Computed values

Formula  Space group  System  Functional  Remark  Volume [Å³ per atom]  measured
InPt₂  No. 194  (0001)-plane biaxial strain: -1%  MACE-MPA-0 (machine-learned potential)  -  17.0  -
PdFeTi₂Sb₂  No. 122  at a pressure of 2.5 GPa  MACE-MPA-0+D3(BJ) (machine-learned potential)  -  17.1  -
Tl2BiO5  C2/c  -0.75% uniaxial strain along [100]  GGA-PBEsol  -  15.2  -
bct-boron nitride  -  -  HSE  -  6.1  BN (F-43m): volume = 5.91 Å³/atom (diffraction)
Y3InN2  P63/mmc  -  TM  -  18.7  -
Au₂Ag₅  No. 12  (100)-plane biaxial strain: -2%  EAM (force field)  -  16.8  -
Ba₅Sb₂OS  No. 123  -  PBEsol+D3(BJ)  -  34.1  -
zircon-type ytterbium arsenate  -  uniaxially strained by +3% along [001]  HSE  -  12.7  unstrained YbAsO4 (I41/amd): volume = 12.64 Å³/atom (293 K, diffraction)
Nb2AlC MAX phase  P63/mmc  +3.6% uniaxial strain along [11-20]  PET-MAD-S 1.6 (machine-learned potential)  -  14.8  -
Sn₂CaO₅  No. 15  -  rigid-ion Morse (force field)  -  14.2  -
LaAgCs₂Cl₆  No. 225  -  PET-OMat-S+D3(BJ) (machine-learned potential)  -  32.7  -
IrPbF₆  No. 148  -  SevenNet-l3i5 (machine-learned potential)  doubtful: it relaxed to a cell whose proportions differ from the given one's by over 8%  18.4  -
HgCd₅S₃Te₃  No. 8  (001)-plane biaxial strain: -1.6%  HSE  -  29.8  -
NS₂  No. 102  -  r2SCAN+D3(BJ)  -  19.4  -
Sb₂O₂Se  No. 71  -  PET-OMAD-S (machine-learned potential)  -  20.4  -
Al₂Hg₂Y  No. 139  -  GAM  -  21.9  -
AuLi₃I₄  No. 38  -  HSE  -  33.1  -
SnAl₂Mn₃  No. 65  -  rVV10  -  14.5  -
Ga₂Hf₅N₃  No. 166  -  r²SCAN  -  14.5  -
MgCaGe  No. 189  uniaxially strained by +1.6% along [0001]  SOGGA11  -  25.1  -
BeCdPb₂S₄  No. 156  -  PET-OMat-S (machine-learned potential)  -  26.8  -
PtLuC₂  No. 129  -  r²SCAN  -  12.9  -
In3Al3PSb5  Pmm2  -  PET-MAD-S 1.6 (machine-learned potential)  doubtful: it relaxed to a cell whose proportions differ from the given one's by over 8%  24.8  -
Ta6FeAlGa  P-6  -0.5% uniaxial strain along [0001]  PET-MAD-S 1.6 (machine-learned potential)  -  16.5  -